Computed values

Measurements on RbF (Fm-3m) find a static permittivity of 6.2 (rock-salt). rock-salt RbF in Fm-3m was studied in PBEsol+D3(BJ), where its static dielectric constant equals 6. In the lab, RhSn2 (CoGe2 type) shows a density of 9.39 g/cm³ (low-temperature form). Within DFT (r2SCAN), RhSn2 in Pnma is found to have a density of 9.324 g/cm³, a mean distance to the nearest neighbour of 2.736 Å, a lattice constant a of 8.146 Å, a lattice constant b of 3.281 Å, a lattice constant c of 9.070 Å and a shortest distance from Rh to another atom of 2.721 Å. HfZrO4 in I41/a (-0.5% biaxial strain in the (001) plane) was studied in DFT-PBEsol, where its lowest optical phonon at the zone centre (negative if imaginary) equals 88.70 cm⁻¹, its mean electronic relative permittivity equals 5.361, its long-wavelength refractive index (mean over directions) equals 2.315 and its birefringence (extraordinary less ordinary index) equals -0.104. Within SevenNet-0 (machine-learned potential), Co₃FeNi₂ in Cmmm, #65 is found to have a lowest optical phonon at the zone centre (negative if imaginary) of 137.0 cm⁻¹. Within rSCAN, Hg₄SSe₂Te in I4̄2m, #121 (remark: doubtful: it includes the strain energy of another functional's geometry) is found to have a formation energy of -0.2 eV/atom. Within DFT (LDA), Al₄CoIrNi₂ in Fmmm, #69 is found to have a density of states within about 0.4 eV of the Fermi level of 0.491 states/eV per atom. As measured, HgS (F-43m) has an optical gap of 0.54 eV (film, absorption edge from transmission and reflection). beta-HgS in F-43m was studied in sX-LDA, where its computed smallest direct gap equals 0.212 eV. Within MACE-MPA-0 (machine-learned potential), CrV₈ in I4/mmm, #139 is found to have an elastic constant C44 of 24.71 GPa, a Poisson's ratio (Hill average) of 0.406, a longitudinal speed of sound in a polycrystal of 6.306 km/s, a transverse speed of sound in a polycrystal of 2.513 km/s and an elastic Debye temperature of 360.4 K. In₂MnS₆Zr₂ in C2/m, #12 was studied in DFT-PBEsol, where its magnetic moment equals 0.4 μB/atom. Al₅Ga₂P₇ in R3m, #160 was studied in HLE17, where its computed band gap equals 2.5 eV. Within DFT-PBEsol, Ga₃Mn₂ in P4/m, #83 (magnetic ordering: ferromagnetic) is found to have a formation energy of -0.1 eV/atom. Within SCAN, AsCl₆Cs in F4̄3m, #216 (with the lattice vectors of CsVCl₆) is found to have an electron effective mass of 0.68 m_e.